Calculations on Zr$_3$TiIn$_4$Si$_6$Te$_2$ in Amm2 with r2SCAN+rVV10 yield a shear modulus of elasticity of 45 GPa and an E-modulus of 111 GPa.

Calculations on rhombohedral bismuth telluride with r2SCAN+D4 yield a shear modulus of elasticity of 17 GPa and an E-modulus of 42 GPa. In experiments on it, the shear modulus is 18 GPa (polycrystal, 300 K, resonant ultrasound) and the Young's modulus is 32.4 GPa (single crystal, bulk, nanoindentation).

Calculations on Sn$_9$As$_6$OS$_2$ in Cm with r2SCAN meta-GGA yield a shear modulus of elasticity of 22 GPa and an E-modulus of 56 GPa.

With r2SCAN+rVV10, we obtain for Tl$_3$(SeO$_4$)$_2$ in R-3m a shear modulus of elasticity of 16 GPa and an E-modulus of 44 GPa.

Calculations on CdIn2O4 in Pnma with DFT-LDA yield a shear modulus of elasticity of 49 GPa and an E-modulus of 135 GPa.

With r2SCAN meta-GGA, we obtain for RuBe$_5$ in F-43m a shear modulus of elasticity of 80 GPa and an E-modulus of 208 GPa.

Calculations on TaRh$_6$In$_5$ in Cmmm with r2SCAN meta-GGA yield a shear modulus of elasticity of 67 GPa and an E-modulus of 178 GPa.

With r2SCAN meta-GGA, we obtain for KMnS$_2$ in C2/c a shear modulus of elasticity of 8 GPa and an E-modulus of 20 GPa.

With r2SCAN meta-GGA, we obtain for Ba6Si2O9S in Fm-3m a shear modulus of elasticity of 35 GPa and an E-modulus of 91 GPa.

With r2SCAN meta-GGA, we obtain for CoRh3 in P63/mmc a shear modulus of elasticity of 117 GPa and an E-modulus of 305 GPa.

With r2SCAN+rVV10, we obtain for Th$_2$GeSe in I4$_1$/amd a shear modulus of elasticity of 46 GPa and an E-modulus of 119 GPa.

Calculations on B$_5$AsP$_4$ in I-4 with r2SCAN+rVV10 yield a shear modulus of elasticity of 166 GPa and an E-modulus of 374 GPa.

With r2SCAN meta-GGA, we obtain for Hf$_5$Si$_4$ in Pnma a shear modulus of elasticity of 92 GPa and an E-modulus of 229 GPa.

Calculations on BaHgS$_2$ in Pmc2$_1$ with r2SCAN meta-GGA yield a shear modulus of elasticity of 16 GPa and an E-modulus of 42 GPa.

With r2SCAN meta-GGA, we obtain for Co$_3$BeAl$_2$ in P-3m1 a shear modulus of elasticity of 137 GPa and an E-modulus of 335 GPa.

With r2SCAN+U, we obtain for Sr$_3$Cu$_2$Mo$_4$O$_{16}$ in P-1 a shear modulus of elasticity of 28 GPa and an E-modulus of 74 GPa.